First-principles data

We ran r2SCAN+DMFT at 600 K with a fixed double counting, paramagnetic, with an assumed rate for phonons on VFe4Co [P4/mmm] and found that its ρ_DMFT(600 K) is 113 μΩ·cm and its DMFT thermopower in the paramagnetic state at 600 K is -8 μV/K.
We ran HSE06+D3 on KSbS₂ [C2/c] and found that its calculated smallest direct gap is 2.12 eV, its calculated energy gap including spin-orbit interaction is 2.02 eV, its calculated density is 3.45 g cm⁻³ and its decomposition energy (negative if stable) is -22 meV atom⁻¹. In experiments on KSbS2 (C2/c), the band gap is 1.67 eV (polycrystal, 300 K, database entry flagged as not calculated) and the density is 3.19 g/cm³ (direct density measurement).
When BaSn₃ [P6₃/mmc] is calculated with DFT-r2SCAN, the ΔEf is -0.49 eV per atom. When it is measured, the formation enthalpy is -189 kJ/mol (relative to gray tin).
When HfSiTe [P4/nmm] is calculated with r2SCAN+rVV10, the plasma energy along the a direction is 4.42 eV, the ωp,b is 4.42 eV, the plasma frequency ωp along c is 1.25 eV and the free-carrier plasma frequency along the direction where it is highest is 4.42 eV.
We ran DFT-r2SCAN on Y₂B₄C [Immm] and found that its ΔEf is -0.65 eV per atom.
When the (101̄0) face of Ru₃Os [P6₃/mmc] is calculated with DFT-r2SCAN, the surface energy is 3.24 J/m².
We ran r2SCAN+rVV10 on the (10-11) surface of NaInSe2 [R-3m] and found that its surface energy is 0.53 J/m².
When In₂ZrSe₃ [P2₁/m] is calculated with r2SCAN+rVV10, the modulus of elasticity in shear is 12 GPa and the E-modulus is 30 GPa.
When Hf₃ZrO [C2/c] is calculated with DFT-r2SCAN, the V/N is 18.5 A^3/atom.
When the (210) face of Ga₁₁S₁₆ [P4̄m2] is calculated with DFT-r2SCAN, the surface energy is 0.31 J/m².
When Ba3Sn2 [P43212] is calculated with at 0 K, r2SCAN+rVV10, the maximum clamped Pockels coefficient r^S is 0.70 pm/V, the maximum clamped electro-optic figure of merit n³r is 57.1 pm/V and the clamped n³r/ε in the optimal direction (ε parallel to the applied field) is 2.08 pm/V.
When the (210) surface of Be2Sn2As3P [C2] is calculated with DFT-r2SCAN, the surface energy is 0.91 J/m².
When Cr₂(PO₄)(P₂O₇) [C2/c] is calculated with r2SCAN+U, the bulk modulus B is 91 GPa.
When the (101̄4) face of Sr₄Cd₃Si₅ [P6̄m2] is calculated with DFT-r2SCAN, the surface energy is 0.78 J/m².
We ran DFT-HSE06 on Pr₂SeS₂ [P3̄m1] and found that its ΔEf is -2.23 eV per atom.
We ran DFT-HSE06 on SrNi2F6 [P-31m] and found that its highest zone-centre vibrational wavenumber from HSE06, excluding the LO shift is 457 cm-1, its band strength A of the most intense infrared absorption with the HSE06 hybrid functional is 1076 km/mol per formula unit, its total IR intensity per unit volume (HSE06) is 14.45 km/mol per Å³, its fraction of the total IR intensity in the strongest line (HSE06) is 59 % and its position of the strongest IR peak (HSE06) is 352 cm-1.